DFT results

Calculations on hexagonal PbTe [P6₃/mmc, hexagonal] (started as NiAs type) with mTASK yield a computed energy band gap of 1.0 eV. In the lab, PbTe (rock salt, Fm-3m) shows a band gap of 0.19 eV (4 K, earlier experiment).
Calculations on rhombohedral BiCd₂SbO₆ [R3̄, rhombohedral] with DFT-HSE06 yield a computed energy band gap of 2.8 eV.
With DFT-HSE06, we obtain for monoclinic Ge₂H₄O₂SSe [Pc, monoclinic] a computed energy band gap of 3.2 eV.
Calculations on hexagonal Mn₃GeSn₂ [P6/mmm, hexagonal] (spins alternating (0001) planes) with optB88-vdW yield a computed energy band gap of 0.0 eV.
With OFR2, we obtain for monoclinic Pt₂SnZrSe₈ [Pm, monoclinic] a computed energy band gap of 0.7 eV.
Calculations on monoclinic PdNiK₄S₄ [C2/m, monoclinic] (-1.2% biaxial strain in the (001) plane) with DD-r2SCANH yield a computed energy band gap of 2.7 eV.
With HSE12, we obtain for TiMn2Se6 [P-3m1] (at 4 GPa) a computed energy band gap of 0.0 eV.
With DFT-HSE06, we obtain for rhombohedral GaLi₂Ba [R3̄m, rhombohedral] (on the lattice of BaCu2Ga) a computed energy band gap of 0.0 eV.
Calculations on cubic Rn [Im3̄m, cubic] (at 3 GPa) with B1WC yield a computed energy band gap of 5.6 eV.
Calculations on C15 Co₂Nb (+3% uniaxial strain along [001]) with LAK yield a computed energy band gap of 0.0 eV. Measurements on unstrained Co2Nb (MgCu2 type, Fd-3m) find a band gap of 0 eV (a metal, no gap).
Calculations on tetragonal VTa₂O₆ [P4₂/mnm, tetragonal] (+3% biaxial strain in the (001) plane) with SCAN (remark: not the ground state) yield a computed energy band gap of 0.5 eV.
With DFT-HSE06, we obtain for monoclinic Ni₂Pd₂TiZr₂As₄ [Pm, monoclinic] a computed energy band gap of 0.0 eV.